Computed values

At the PET-MAD-S 1.6 (machine-learned potential) level, In2YN3 (space group Cmcm) shows a V/N of 15.5 Å³/atom.
According to r2SCAN, a FeTiB2(110) slab (space group Pmn21) (8.0 Å film) (remark: not the ground state; doubtful: it includes the strain energy of another functional's geometry) has a surface energy per unit area of 3.18 J/m2.
At the PBE level, a BaNaP(10-10) slab (space group P-62m) (6.8 Å film) shows an ionisation energy of 2.59 eV.
At the LDA level, a Cr3S4-type tricobalt tetraselenide(001) slab (10.6 Å film) shows a surface energy per unit area of 1.45 J/m2.
At the PBEsol level, a neutral vacancy on the Ge sublattice (VGe) (site 1 of 5) in ordered Ge0.625Si0.375 (space group P3m1) (32-atom cell, Si-rich) shows a defect formation energy of 2.50 eV.
At the PET-OMat-S (machine-learned potential) level, CoNiPtSi6 (space group Imm2) shows a polycrystalline shear wave velocity of 2.591 km s⁻¹ and a ΘD (elastic) of 361.0 K.
At the GFN1-xTB (tight binding) level, ordered Sn0.0625Ge0.0625Si0.875 (space group Cm) shows a calculated width of the largest electronic gap close to EF of 0.200 eV and a calculated occupied-unoccupied gap of 0.200 eV.
At the r2SCAN level, Mo3NbS4Se4 (space group Pm) shows a density of states within about 0.4 eV of the Fermi energy of 0.297 states/eV per atom.
At the HSE06 level, the (0001) surface of hexagonal-diamond Ge (space group P63/mmc) (10.1 Å film, hydrogen-capped) shows a calculated lowest direct bandgap of 0.767 eV.
According to PBE+D3(BJ), a B1 magnesium oxide(110) slab (9.0 Å film) (remark: doubtful: it includes the strain energy of another functional's geometry) has a surface energy per unit area of 2.63 J/m2. Experiment gives MgO (Fm-3m) a mean surface energy of 1 J/m² (298 K).
According to LDA, diamond-cubic tin has a V/N of 33.9 Å³/atom. Experimentally, it has a volume of 34.19 Å³/atom (diffraction).
At the MACE-MPA-0 (machine-learned potential) level, SnSi2GeO8 (space group P-1) shows a modulus of rigidity (Hill average) of 145.6 GPa, a VRH Young's modulus of 361.5 GPa, a highest phonon frequency at q = 0 for the cell used in the calculation of 832.2 cm-1, an enthalpy of mixing ΔH_mix from the C2/m end members SnSi3O8 and SnGe3O8 of -4.956 meV atom⁻¹, a Poisson's ratio νH in the Hill approximation of 0.241 and a longitudinal sound velocity vl (polycrystalline) of 8.835 km s⁻¹.
According to rVV10, a neutral Te-on-W antisite (site 2 of 3) in W2Se3Te (space group Cm) (24-atom cell) has an avg. 1NN radial relaxation around the defect (+ outward, − inward) of 0.252 Å and a maximum host-atom displacement Δr_max of 0.579 Å.
At the PBEsol level, a neutral vacancy on the Na sublattice (VNa) (next to 3 Cl and 1 P) in Na4K4AsPCl2 (space group Pm) (24-atom cell) shows an avg. 1NN radial relaxation around the defect (+ outward, − inward) of 0.310 Å and a maximum host-atom displacement Δr_max of 0.391 Å.
At the PBE level, TiZrN2I2 (space group Pmm2) (remark: doubtful: it includes the strain energy of another functional's geometry) shows a formation enthalpy of -1.33 eV per atom.
According to PBE+D3(BJ), the (100) surface of AuAl (space group P21/m) (6.4 Å film) has a vacuum work function of 4.39 eV.
At the r2SCAN level, Ta substituting for V (next to 4 C and 2 N) in V2CN (space group P4/mmm) (1 in 16) shows a cell parameter a of 2.936 Å, a unit-cell parameter c of 4.155 Å, an average distance from the impurity site to the 6 nearest atoms of 2.120 Å and a ΔV/V (per-atom volumes) of 2.034 %.
At the PBEsol level, a neutral F vacancy in CaF2 (space group Fm-3m) (24-atom cell) shows a M_tot per cell of 1 Bohr magnetons and a maximum site-projected spin moment of 0.044 Bohr magnetons.
According to PBE, a Co2PBr(11-20) slab (space group P-6m2) (6.5 Å film) has a surface energy per unit area of 0.53 J/m2.
At the r²SCAN+D3(BJ) level, a 2D form of SnHf2S6 (space group C2/m) (2 layers) shows a hole conductivity effective mass (directional harmonic mean) of 0.433 m₀.
According to PBEsol, a NiPdFeMn(110) slab (space group P4mm) (3.8 Å film) has a net magnetic moment μ of 2.02 μB/atom.
According to r2SCAN, YGa4AlN6 (space group Cm) has a cell parameter a of 5.685 Å, a cell parameter along the b axis of 9.838 Å and a unit-cell parameter c of 5.214 Å.
At the LDA level, WMo (space group Cmmm) shows a density of states within about 0.2 eV of the Fermi energy of 0.566 states/eV per atom.
At the r2SCAN level, Sb3Al3P2As4 (space group Cm) (remark: doubtful: it includes the strain energy of another functional's geometry) shows a formation enthalpy of -0.20 eV per atom.
At the PBEsol level, a Sn substitutional (SnCd) in hcp cadmium (space group P63/mmc) (under +2% of biaxial strain in the (0001) plane, 1 in 36) shows a density of states within about 0.4 eV of the Fermi energy of 0.367 states/eV per atom.
At the PBE level, Hf substituting for Sc in ScTaB4 (space group Pmmm) (1 in 4) shows a cell parameter a of 3.103 Å, a cell parameter along the b axis of 3.399 Å, a unit-cell parameter c of 5.386 Å, an average distance from the impurity site to the 12 nearest atoms of 2.480 Å and a ΔV/V (per-atom volumes) of 0.258 %.
According to HSE06@PBE, a 2D form of 1T-hafnium diselenide (space group P-3m1) (4 layers) has a calculated lowest direct bandgap of 2.329 eV. Experiment gives bulk HfSe2 (1T, P-3m1) a smallest direct gap of 2.02 eV (reflectivity).
According to PBE0@PBE, the (001) surface plane of sylvite (potassium chloride) (9.4 Å film) has a calculated lowest direct bandgap of 6.987 eV. In the lab, bulk KCl (Fm-3m) shows a band gap of 8.7 eV (single crystal, direct).
At the PBE level, SnMgP2 (space group I-42d) shows a formation enthalpy of -0.33 eV per atom.
According to PBE, a neutral vacancy on the In sublattice (VIn) in PbInPt5 (space group P4/mmm) (28-atom cell) has an avg. 1NN radial relaxation around the defect (+ outward, − inward) of -0.096 Å and a maximum host-atom displacement Δr_max of 0.108 Å.
According to PBE, a Ni3Sn-type Mg0.75Cd0.25(0001) slab (10.2 Å film) has a surface energy per unit area of 0.55 J/m2.
At the PW91 level, a (110)-cut slab of disilicon dinitride oxide (Si2N2O) (about 9 Å thick) shows an ionisation energy of 6.74 eV.